With HSE06 with spin-orbit coupling, we obtain for zinc-blende ZnSe (F-43m) (on the r2SCAN structure) a theoretical bandgap energy of 2.3 eV. When it is measured, the band gap is 2.7 eV (p-type).
Calculations on c-indium(III) oxide (at the r2SCAN geometry) with HSE06, changed by as much as spin-orbit coupling changes the semilocal one yield a theoretical bandgap energy of 2.6 eV. Experiment gives it a band gap of 2.9 eV (cubic bixbyite).
With optB86b-vdW, we obtain for nine-layer rhombohedral barium ruthenate a theoretical bandgap energy of 0.0 eV.
With r²SCAN0, we obtain for ferric selenite (P63/m, hexagonal) a theoretical bandgap energy of 5.0 eV.
Calculations on CaAlSiN3 (Cc) (on the r2SCAN structure) with r²SCAN with spin-orbit coupling yield a theoretical bandgap energy of 3.8 eV. When CaAlSiN3 (orthorhombic, Cmc21) is measured, the band gap is 4.91 eV.
Calculations on dithallium tritelluride (Cc, monoclinic) (r2SCAN+rVV10 optimized structure) with G0W0 from r²SCAN, plus r²SCAN's shift by spin-orbit coupling yield a theoretical bandgap energy of 0.6 eV. Experimentally, Tl2Te3 (C2/c) has a band gap of 0.68 eV.
Calculations on anosovite-type tantalum(V) nitride (at the r2SCAN geometry) with QSGW with the vertex yield a theoretical bandgap energy of 2.6 eV.
With PBE0, we obtain for CsLaP4O12 (P21, monoclinic) (at the r2SCAN geometry) a theoretical bandgap energy of 7.9 eV.